Calculated properties

Calculations on SrCa4CdTe6 (space group C2/m) with HISS+SOC yield a volume of 32.7 Å3/atom.
With GGA-PBEsol, we obtain for rhombohedral CdZn4S3Te2 (space group R3m, No. 160) (+1.5% biaxial strain in the (11-20) plane) a volume of 24.1 Å3/atom.
Calculations on hexagonal SiSn (space group P63mc, No. 186) (+1% biaxial strain in the (0001) plane) with r²SCAN yield a volume of 27.7 Å3/atom.
With DFT-LDA, we obtain for orthorhombic Ba4SeTe3 (space group Pmmm, No. 47) (at 4.5 GPa) a volume of 35.4 Å3/atom.
With GGA-PBEsol, we obtain for orthorhombic tridymite (SiO2) (space group C2221) (-1% uniaxial strain along [001]) a volume of 15.1 Å3/atom. Measurements on unstrained SiO2 (C2221) find a volume of 15.08 Å³/atom (diffraction).
With r²SCAN, we obtain for monoclinic Sr2CdIn3 (space group Cm, No. 8) a volume of 29.5 Å3/atom.
With PET-OMat-S (machine-learned potential), we obtain for hexagonal Mg5ZnO6 (space group P-6m2, No. 187) (at 4 GPa) a volume of 11.1 Å3/atom.
With MACE-MPA-0 (machine-learned potential), we obtain for monoclinic Ca2PbSnO6 (space group P21/c, No. 14) a volume of 13.5 Å3/atom.
With PET-MAD-S 1.6 (machine-learned potential), we obtain for β-WB (space group Cmcm) a volume of 10.3 Å3/atom. As measured, WB (I41/amd) has a volume of 10.27 Å³/atom (diffraction).
With CHGNet 0.3.0 (machine-learned potential), we obtain for rhombohedral CdZn4Se4Te (space group R3m, No. 160) (at 1 GPa) a volume of 25.2 Å3/atom.
Calculations on Ga4N2PAs (space group P3m1) with r2SCAN-L yield a volume of 16.3 Å3/atom.
With HSE, we obtain for trigonal Pb3GeSn2 (space group P3m1, No. 156) a volume of 36.2 Å3/atom.
With HSEsol, we obtain for cubic ErAu5 (space group F-43m, No. 216) (remark: doubtful) a volume of 18.8 Å3/atom.
With DFT-LDA, we obtain for monoclinic nickel diphosphide a volume of 13.9 Å3/atom. In the lab, NiP2 (C2/c) shows a volume of 14.59 Å³/atom (diffraction).
Calculations on rhombohedral ZnPbF6 (space group R-3, No. 148) with PET-MAD-S 1.6 (machine-learned potential) yield a volume of 13.9 Å3/atom. Experiment gives it a volume of 13.86 Å³/atom (diffraction).
With HSE, we obtain for hexagonal magnesium diboride a volume of 9.5 Å3/atom. Measurements on it find a volume of 9.68 Å³/atom (diffraction).
With CHGNet 0.3.0 (machine-learned potential), we obtain for Ba2CoO3 (space group Immm) a volume of 18.0 Å3/atom.
Calculations on Cu3Ir4Ge2 (space group P-3m1) with HSE yield a volume of 13.2 Å3/atom.
Calculations on trigonal In7Zn2 (space group P-31m, No. 162) with r²SCAN (remark: doubtful: it relaxed to a cell whose proportions differ from the given one's by over 8%) yield a volume of 24.2 Å3/atom.
Calculations on Au8MnCu3 (space group C2/m) with HISS yield a volume of 16.1 Å3/atom.
With GGA-PBEsol, we obtain for MgHg4Se5 (space group I-4) a volume of 28.3 Å3/atom.
With EAM (force field), we obtain for gamma-TiCu a volume of 14.8 Å3/atom. Experimentally, it has a volume of 14.22 Å³/atom (diffraction).
Calculations on monoclinic BaSnS2 (space group Pm, No. 6) with HSE yield a volume of 28.3 Å3/atom. Experiment gives BaSnS2 (P21/c) a volume of 28.57 Å³/atom (diffraction).
Calculations on tetragonal Na2TlNbO4 (space group I-42m, No. 121) (-3% biaxial strain in the (001) plane) with MACE-MPA-0 (machine-learned potential) (remark: doubtful: it relaxed to a cell whose proportions differ from the given one's by over 8%) yield a volume of 18.3 Å3/atom.